DFT results

crystal  space group  case  functional  result  expt.
monoclinic barium molybdate (BaMoO4)  C2/c  As-for-Mo substitution, site fraction 1/4  B3LYP  calculated widest gap near the Fermi level 4.286 eV; calculated gap between filled and empty levels 1.187 eV; net spin moment of the cell 1 μB; largest spin moment on one atom 0.216 μB  BaMoO4 (I41/a): optical gap = 4.43 eV (at an unstated temperature, by optical absorption, on a single crystal)
magnesium aluminum oxide spinel  Fd-3m  Sn-for-Mg substitution, site fraction 1/8  r2SCAN+D3(BJ)  calculated widest gap near the Fermi level 3.473 eV; calculated gap between filled and empty levels 2.745 eV  -